Computed values

fcc Sr
functional: GGA-PBEsol
V/N: 51.8 A^3/atom
measured: volume = 56.32 Å³/atom (diffraction)

InGaBAs$_3$ (Imm2, #44)
functional: GGA-PBEsol
V/N: 21.0 A^3/atom

AlH3 (R-3c), at 15 GPa
functional: revPBE+D3(BJ)
V/N: 6.2 A^3/atom
measured: AlH3 (Pnnm) at ambient pressure: volume = 9.52 Å³/atom (293 K, diffraction)

alpha-Ti (P63/mmc)
functional: AM05
V/N: 16.7 A^3/atom
measured: volume = 17.64 Å³/atom (diffraction)

gamma-CuBr (F$\bar{4}$3m, #216)
functional: GGA-PBE
V/N: 23.4 A^3/atom
measured: volume = 23.03 Å³/atom (diffraction)

rock-salt RbH (Fm-3m)
functional: GGA-PBE
V/N: 27.7 A^3/atom
measured: volume = 27.50 Å³/atom (diffraction)

BaSi (Cmcm)
functional: optB88-vdW
V/N: 31.6 A^3/atom
measured: volume = 30.97 Å³/atom (diffraction)

Hf$_2$Ge (I4/mcm, #140), (001) plane strained biaxially by -1.2%
functional: r²SCAN
V/N: 18.9 A^3/atom

α-Sn (Fd-3m), at 4 GPa
functional: GFN1-xTB (tight binding)
V/N: 32.4 A^3/atom
measured: Sn (Fd-3m) at ambient pressure: volume = 34.19 Å³/atom (diffraction)

KO$_3$Cl phase II (R3m, #160)
functional: r²SCAN
V/N: 15.9 A^3/atom
measured: KO3Cl (P21/m): volume = 17.05 Å³/atom (diffraction)

L10 AuCu (P4/mmm)
functional: r²SCAN
V/N: 14.5 A^3/atom
measured: volume = 14.39 Å³/atom (diffraction)

C54 TiSi2 (Fddd), -2% biaxial strain in the (001) plane
functional: GGA-PBEsol
V/N: 13.3 A^3/atom
measured: unstrained TiSi2 (Fddd): volume = 14.14 Å³/atom (diffraction)

argutite (GeO$_2$), (001) plane strained biaxially by +0.75%
functional: PET-OMat-S+D3(BJ) (machine-learned potential)
V/N: 9.7 A^3/atom
measured: unstrained GeO2 (P42/mnm): volume = 9.22 Å³/atom (diffraction)

AlB$_3$N$_4$ (P$\bar{4}$m2, #115), (100) plane strained biaxially by -1.5%
functional: MACE-MPA-0 (machine-learned potential)
V/N: 6.8 A^3/atom

Li$_2$AgIn (F$\bar{4}$3m, #216)
functional: LDA
V/N: 16.2 A^3/atom
measured: volume = 17.74 Å³/atom (diffraction)

ZrOs (Pm-3m)
functional: GGA-PBEsol
V/N: 17.1 A^3/atom
measured: volume = 17.37 Å³/atom (diffraction)

zinc-blende CdS (F$\bar{4}$3m, #216), (111) plane strained biaxially by +1%
functional: revPBE+D3(BJ)
V/N: 24.9 A^3/atom
measured: unstrained CdS (F-43m): volume = 24.81 Å³/atom (diffraction)

zinc-blende BP (F$\bar{4}$3m, #216)
functional: PBE+D3(BJ)
V/N: 11.5 A^3/atom
measured: volume = 11.68 Å³/atom (diffraction)

NaCl
functional: PBE+D3(BJ)
V/N: 21.7 A^3/atom
measured: volume = 22.43 Å³/atom (diffraction)

B2 NiAl (Pm-3m)
functional: EAM (force field)
V/N: 13.3 A^3/atom
measured: volume = 11.96 Å³/atom (diffraction)

Ti$_2$CIn (P6$_3$/mmc, #194)
functional: PET-MAD-S 1.6 (machine-learned potential)
V/N: 15.0 A^3/atom

half-Heusler TiCoSb
functional: GGA-PBEsol
V/N: 16.4 A^3/atom

rock-salt BaS (Fm$\bar{3}$m, #225), (001) plane strained biaxially by +1%
functional: GGA-PBE
V/N: 34.6 A^3/atom
measured: unstrained BaS (Fm-3m): volume = 32.58 Å³/atom (diffraction)

C15 HfW$_2$, [111] axis strained uniaxially by -1%
functional: GGA-PBEsol
V/N: 17.8 A^3/atom
measured: unstrained HfW2 (Fd-3m): volume = 18.28 Å³/atom (diffraction)